With r2SCAN+U, we obtain for BaCo₄InO₇ (F-43m) a mean atomic volume of 13.2 A^3/atom.
With r2SCAN+U, we obtain for Mn₇O₁₂ (P-1) a mean atomic volume of 10.9 A^3/atom.
With r²SCAN, we obtain for EuRhH₂ (P4/mmm) a mean atomic volume of 12.5 A^3/atom.
Calculations on BGGS (P1) (no spin) with r2SCAN+rVV10 yield a mean atomic volume of 23.1 A^3/atom.
Calculations on LuAlSe₃ (Cmc2₁) with r2SCAN+rVV10 yield a mean atomic volume of 26.4 A^3/atom.
Calculations on Mn4NI5 (P31m) with r2SCAN+U+rVV10 yield a mean atomic volume of 30.5 A^3/atom.
With r²SCAN, we obtain for GaPO4 (C2) a mean atomic volume of 17.1 A^3/atom. In the lab, GaPO4 (P3121) shows a volume of 12.74 Å³/atom (293 K, diffraction).
Calculations on TmAgSn2Te4 (Cmmm) with r²SCAN yield a mean atomic volume of 30.4 A^3/atom.
With GGA-PBE, we obtain for scheelite-type HfSiO4 (I41/a) a mean atomic volume of 10.0 A^3/atom. As measured, HfSiO4 (I41/amd) has a volume of 10.73 Å³/atom (diffraction).
With r²SCAN, we obtain for ScHfNb₂C₄ (R3m) a mean atomic volume of 11.8 A^3/atom.
With r²SCAN, we obtain for zinc chromate (Fd-3m) a mean atomic volume of 11.8 A^3/atom.
With rev-vdW-DF2, we obtain for BaBi₂Te₂Se₂ (R-3m) a mean atomic volume of 34.0 A^3/atom.
With r²SCAN, we obtain for NdMgPt (P-62m) a mean atomic volume of 22.5 A^3/atom. In experiments on it, the volume is 22.20 Å³/atom (diffraction).
Calculations on ScRu₃B₂ (P6/mmm) with r²SCAN yield a mean atomic volume of 12.6 A^3/atom.
Calculations on LiNiFeO3 (Imm2) with r2SCAN+U yield a mean atomic volume of 9.0 A^3/atom.
With r2SCAN+rVV10, we obtain for Ta₃S₂ (Aem2) a mean atomic volume of 18.1 A^3/atom. Measurements on it find a volume of 18.05 Å³/atom (diffraction).
With r²SCAN, we obtain for Ba₂GaAl₃Si₄ (P-4m2) a mean atomic volume of 22.9 A^3/atom.
Calculations on RhV₂O₆ (P4₂/mnm) with r²SCAN yield a mean atomic volume of 9.9 A^3/atom.
With GGA-PBE, we obtain for InGaO3 (Pnma) (no spin) a mean atomic volume of 11.0 A^3/atom. Experimentally, InGaO3 (P63/mmc) has a volume of 11.42 Å³/atom (diffraction).
With GGA-PBE, we obtain for Sc₂Be₁₇ (R-3m) a mean atomic volume of 9.4 A^3/atom.
With r²SCAN, we obtain for LuYAl₂O₆ (P2₁/m) a mean atomic volume of 10.1 A^3/atom.
With GGA-PBE, we obtain for Eu₂RhIr (Amm2) a mean atomic volume of 25.4 A^3/atom.
With r²SCAN, we obtain for V₂W₃C₅ (P-6m2) a mean atomic volume of 9.8 A^3/atom.
Calculations on Pa₃Sb₄ (I-43d) with GGA-PBEsol yield a mean atomic volume of 26.2 A^3/atom.
With r2SCAN+rVV10, we obtain for CaSnSe₂ (R-3m) a mean atomic volume of 26.8 A^3/atom.
Calculations on CsLaIrO6 (F-43m) with GGA-PBE yield a mean atomic volume of 17.7 A^3/atom.
With r²SCAN, we obtain for Ra₂PaSbO₆ (R3) a mean atomic volume of 17.7 A^3/atom.
With GGA-PBE, we obtain for TaSCl3 (Immm) a mean atomic volume of 31.3 A^3/atom.
With r²SCAN, we obtain for ScFe₆Sn₂Ge₂ (R-3m) a mean atomic volume of 15.1 A^3/atom.
Calculations on Ag₂PdCl₅ (P-1) with r²SCAN yield a mean atomic volume of 23.4 A^3/atom.
Calculations on Cs₃BAs₂ (C2/c) with GGA-PBE yield a mean atomic volume of 40.7 A^3/atom.
Calculations on YThHf2N5 (Cm) with GGA-PBEsol yield a mean atomic volume of 14.7 A^3/atom.